Calculated properties

| crystal | symmetry | system | theory | remark | result | measured |
|---|---|---|---|---|---|---|
| MgMnCo3O8 | C2, #5 | neutral He(i), 26-atom supercell | PBEsol0 | doubtful | calculated max. energy gap near EF 2.891 eV | - |
| ordered YSc0.5Ga0.5N2 | C2/m, #12 | (010) surface, film 6.5 angstroms in thickness | PBEsol | - | calculated Eg^dir 1.264 eV | - |
| Ba3Be3As2PH3 | R3, #146 | - | r2SCAN | - | V/N 18.2 Å³/atom | - |
| Ga3AlPAs3 | Pc | Be substituting for Al, 1 in 4 | WC | doubtful: it includes the strain energy of another functional's geometry | substitutional energy 0.71 eV | - |
| scheelite-type SrWO4 | - | Sc(W), sublattice concentration 1/10 | PBEsol | - | net spin magnetisation per cell 3 μ_B; highest spin moment of any atom 0.738 μ_B | - |
| TiS2I2 | - | Sb(S) (site 1 of 2) in a sheet, sublattice concentration 1/12 | PBEsol | - | substitutional energy 1.59 eV | - |
| BaPdAlSi2 | I-4m2, #119 | (100) surface, film 8.6 angstroms in thickness | r2SCAN | - | vacuum work function 3.50 eV | - |
| Ti4AuGaC2 | P-6m2 | neutral Ti vacancy (site 2 of 2), 32-atom cell, from the pure elements | PBEsol | - | E_f 4.70 eV | - |
| ordered W0.8Mo0.2S1.2Te0.8 | - | P(S) (site 2 of 6) in a sheet, sublattice concentration 1/18 | r2SCAN+D3(BJ)-ATM | - | net spin magnetisation per cell 1 μ_B; highest spin moment of any atom 0.193 μ_B | - |
| MgMnF4 | C2/c | - | r2SCAN | - | total magnetic moment per atom 0.83 μB/atom | - |
| CaIrFeGe2 | I-4m2 | Sc substituting for Ca, 1 in 5 | r2SCAN | - | unit cell dimension a 4.030 Å; unit-cell edge length c 10.65 Å; mean dopant–neighbour distance over the 16 closest atoms 3.213 Å; ΔV_atom/V_atom -1.642 % | - |
| La5P4S | C2/m, #12 | Se(P) (site 1 of 2), sublattice concentration 1/12 | SG4 | - | near-Fermi-level density of states (DOS, window half-width ≈ 0.4 eV) 0.283 states/eV per atom | - |
| Pt3TeS4Se | - | neutral Te-on-Se antisite in a sheet, 36-atom cell | r2SCAN | doubtful | electron affinity χ 3.97 eV | - |
| Hf2VSnSe8 | P2/m, #10 | 2D slab, 1 ML | r2SCAN+D3(BJ) | not the ground state; doubtful | total magnetic moment per atom 0.09 μB/atom | - |
| Cu2Al3 | P-3m1, #164 | Hf(Cu), sublattice concentration 1/12 | r2SCAN+SOC | doubtful | substitutional energy 1.96 eV | - |
| BaBi2F12 | P-1, #2 | 2D slab, 1 ML | HSE06+D3(BJ) | - | calculated electronic band gap 5.22 eV | - |
| Nb6Zn2MgIn3 | I4mm, #107 | - | PBEsol | - | near-Fermi-level density of states (DOS, window half-width ≈ 0.4 eV) 0.498 states/eV per atom; ΔH_mix relative to Nb3ZnIn2 (P4/mmm) and Nb3ZnMg2 (P4/mmm) -35.07 meV per atom | - |
| ordered ScP0.25As0.25Sb0.5 | P2/m, #10 | neutral As(P), 32-atom cell, chemical potentials of the pure elements | r2SCAN | - | E_f 0.12 eV | - |
| Au2Sb | P63/mmc | - | MS-PBEl | - | calculated electronic band gap 0.00 eV | - |
| CeAgAs2 | P4/nmm | - | PBEsol | - | near-Fermi-level density of states (DOS, window half-width ≈ 0.4 eV) 2.249 states/eV per atom; spin polarisation of the electronic states near the Fermi level 35.13 %; highest spin moment of any atom 0.362 μ_B | CeAgAs2 (orthorhombic HfCuSi2 derivative, Pbcm): ordered moment = 1 μB (powder, for Ce, neutron diffraction) |
| BaTa2O6 | C2/m, #12 | (010) surface, film 7.8 angstroms in thickness | r2SCAN | - | electron affinity χ 2.17 eV | - |
| Ni3Bi2Se2 | I213, #199 | neutral V(Se), 28-atom cell, chemical potentials of the pure elements | rMS-RPBEl | doubtful: it includes the strain energy of another functional's geometry | E_f 1.89 eV | - |
| AlB2-type ScB2 | - | F(B), sublattice concentration 1/16 | mBEEF | - | near-Fermi-level density of states (DOS, window half-width ≈ 0.4 eV) 0.266 states/eV per atom | - |
| Co3Rh5Zn4B4 | P1, #1 | - | HSE06 | - | near-Fermi-level density of states (DOS, window half-width ≈ 0.4 eV) 0.293 states/eV per atom | - |